Calculated properties

VTeF2 (P4/mmm) by PBEsol (remark: not the ground state) => V/N 19.1 Å^3/atom
MgCr2O4 (Cmc21), +1% uniaxial strain along [001] by rigid-ion Morse (force field) => V/N 9.6 Å^3/atom; vs lab value: unstrained MgCr2O4 (Fd-3m): volume = 10.33 Å³/atom (diffraction)
GeBi2Te4 (R-3m) by rev-vdW-DF2 => V/N 31.5 Å^3/atom; vs lab value: volume = 29.61 Å³/atom (diffraction)
In3Te2S (P-3m1), -1.5% biaxial strain in the (0001) plane by r2SCAN => V/N 27.3 Å^3/atom
GaIn2SeS3 (P3m1) by PBE+D3 => V/N 25.1 Å^3/atom
Li3Al2 (R-3m) by PBE => V/N 16.3 Å^3/atom
β-tin Si (I41/amd) by PBE => V/N 15.4 Å^3/atom; vs lab value: Si (Fd-3m): volume = 20.02 Å³/atom (298 K, diffraction)
WZr2HfF12 (R-3m) by PET-OMat-S (machine-learned potential) (remark: doubtful: it relaxed to a cell whose proportions differ from the given one's by over 8%) => V/N 18.8 Å^3/atom
Sr3MnFeO6 (R-3c) by PBE+U => V/N 13.6 Å^3/atom
SiGe3 (P-4m2), (001) plane strained biaxially by -3% by PBEsol => V/N 21.2 Å^3/atom
MnFePtCo (P4mm), -1.2% biaxial strain in the (100) plane by PBEsol (remark: doubtful) => V/N 12.3 Å^3/atom
CuCo (Pmmn) by PBEsol => V/N 10.8 Å^3/atom
Ga2Co9Ru6Eu2 (R-3m) by PBE+U => V/N 14.3 Å^3/atom
Ag5In3O4 (Pm) by PBEsol => V/N 17.3 Å^3/atom
NiSi3P4 (I-42m), at 4 GPa by PBE => V/N 17.1 Å^3/atom; vs lab value: NiSi3P4 (I-42m) at ambient pressure: volume = 17.22 Å³/atom (diffraction)
ZnSiN2 (R3m), (10-10) plane strained biaxially by +3% by PBEsol => V/N 10.9 Å^3/atom
B82 InNi2 by PBE => V/N 14.2 Å^3/atom; vs lab value: volume = 13.56 Å³/atom (diffraction)
RhCu (Pm-3m), at 12 GPa by PW91 => V/N 12.5 Å^3/atom
Zn3Cd2S5 (R3m) by PET-OMat-S+D3(BJ) (machine-learned potential) => V/N 21.6 Å^3/atom
KHF2 (I4/mcm), (110) plane strained biaxially by -1.2% by LDA => V/N 11.9 Å^3/atom; vs lab value: unstrained KHF2 (I4/mcm): volume = 13.68 Å³/atom (diffraction)
ThCr2Si2-type BaPd2As2 (I4/mmm) by SevenNet-0 (machine-learned potential) => V/N 21.8 Å^3/atom
AlGe2TaO6 (Fm-3m), at 2 gigapascals by PBEsol => V/N 11.1 Å^3/atom
LiTl2SbI6 (Fm-3m) by LDA => V/N 36.0 Å^3/atom
rock-salt ZnO (Fm-3m) by PBEsol+U => V/N 9.7 Å^3/atom; vs lab value: ZnO (P63mc): volume = 11.80 Å³/atom (diffraction)
HgCd3S2Se2 (Pmm2) by PBEsol => V/N 26.5 Å^3/atom
RbZn2Al2 (I4/mmm) by LDA => V/N 21.8 Å^3/atom
CdAu (P6_3/mmc) by PBE => V/N 23.1 Å^3/atom; vs lab value: CdAu (Pm-3m): volume = 18.30 Å³/atom (diffraction)
SrC2N2S2 (C2/c), ε_[010] = -0.8%, uniaxial by PBE => V/N 19.9 Å^3/atom; vs lab value: unstrained SrC2N2S2 (C2/c): volume = 19.12 Å³/atom (diffraction)
Tl2SbBi (P4/mmm), +2% uniaxial strain along [001] by PET-OMAD-S (machine-learned potential) => V/N 29.2 Å^3/atom
HgZnO2 (P3m1) by PBE => V/N 14.9 Å^3/atom
TiHfSrBaO6 (P4/nmm), (001) plane strained biaxially by -0.75% by PBE => V/N 13.5 Å^3/atom
GaInSb2 (P3m1) by PET-OMAD-S (machine-learned potential) => V/N 31.5 Å^3/atom